hexagonal SiO2 (silica) [No. 180] by GGA-PBEsol (remark: without LO-TO splitting) → highest zone-center phonon 1179 cm⁻¹; vs expt.: SiO2 (P42/mnm): highest zone-centre phonon = 966.2 cm⁻¹ (Raman)
CrTaC2 [P4/mmm] by GGA-PBE → elastic constant C12 178.3 GPa, elastic constant C13 100.5 GPa, elastic constant C33 611.3 GPa, elastic constant C44 144.9 GPa, largest spin moment on one atom 2.232 μB, Poisson's ratio (Hill average) 0.224